Computed values

Task: estimate the hybrid DFT (HSE06) result for ordered Mg0.5Cd0.25Zn0.25Se (space group I-42m).
Answer: calculated least direct gap 2.65 eV, calculated band gap with spin-orbit coupling 2.51 eV, density 4.31 g/cm³ and energy above competing phases 9 meV/atom

Task: estimate the hybrid DFT (HSE06) result for RbPrZnSe3 (space group Cmcm) (remark: 4f levels left out).
Answer: calculated least direct gap 2.85 eV and calculated band gap with spin-orbit coupling 2.76 eV

Task: estimate the hybrid DFT (HSE06) result for Ga2Te5 (digallium pentatelluride) (space group I4/m).
Answer: calculated least direct gap 1.69 eV, calculated band gap with spin-orbit coupling 1.55 eV, density 5.64 g/cm³ and energy above competing phases -5 meV/atom
Experiment gives Ga2Te5 (I4/m) a density of 5.85 g/cm³ (tetragonal, single crystal, directly measured density). Experiment gives Ga2Te5 (I4/m) a smallest direct gap of 1.36 eV (film, optical absorption corrected for scattering).

Task: estimate the hybrid DFT (HSE06) result for Sr6YAl(BO3)6 (space group R-3).
Answer: calculated least direct gap 6.85 eV and calculated band gap with spin-orbit coupling 6.82 eV

Task: estimate the hybrid DFT (HSE06) result for ordered CdTe0.8Se0.2 (space group I-4).
Answer: calculated least direct gap 1.52 eV and calculated band gap with spin-orbit coupling 1.25 eV
Experimentally, CdTe0.8Se0.2 (alloy, F-43m) has a band gap of 1.43 eV (photoluminescence).

Task: estimate the hybrid DFT (HSE06) result for CsRb2SiF7 (space group P4/mbm).
Answer: calculated least direct gap 7.80 eV

Task: estimate the hybrid DFT (HSE06) result for ordered In0.5Al0.5P (space group I-42d).
Answer: calculated least direct gap 2.35 eV, density 3.70 g/cm³ and energy above competing phases 2 meV/atom
In the lab, In0.5Al0.5P (zincblende random alloy, F-43m) shows a smallest direct gap of 2.6 eV (film, low-temperature optical absorption).

Q: What does hybrid DFT (HSE06) give for LiBeAs (space group P4/nmm)?
A: The calculated least direct gap is 1.92 eV and the calculated band gap with spin-orbit coupling is 1.49 eV.

Task: estimate the hybrid DFT (HSE06) result for TbCu3Te3 (space group R-3) (remark: 4f levels left out).
Answer: calculated least direct gap 1.78 eV

Task: estimate the hybrid DFT (HSE06) result for ordered Hg0.8Cd0.2S (space group P3m1).
Answer: calculated least direct gap 0.66 eV

Task: estimate the hybrid DFT (HSE06) result for ZnGa2SiP4 (space group I-42m).
Answer: calculated least direct gap 2.14 eV and calculated band gap with spin-orbit coupling 2.12 eV

Task: estimate the hybrid DFT (HSE06) result for Ba4AgGa5Se12 (space group P-4).
Answer: calculated least direct gap 2.65 eV, calculated band gap with spin-orbit coupling 2.57 eV, density 5.15 g/cm³ and energy above competing phases 16 meV/atom

Task: estimate the hybrid DFT (HSE06) result for BiSiTe3 (space group R-3).
Answer: calculated least direct gap 1.24 eV and calculated band gap with spin-orbit coupling 0.40 eV
As measured, it has a band gap of 0.25 eV (infrared absorption edge).

Task: estimate the hybrid DFT (HSE06) result for Cs2SiS3 (space group C2/m).
Answer: calculated least direct gap 4.08 eV and calculated band gap with spin-orbit coupling 4.04 eV

Task: estimate the r²SCAN+rVV10 result for P4O8 (space group C2/c).
Answer: calculated least direct gap 4.60 eV

Task: estimate the hybrid DFT (HSE06) result for In2GeSe (space group I-42d).
Answer: calculated least direct gap 0.42 eV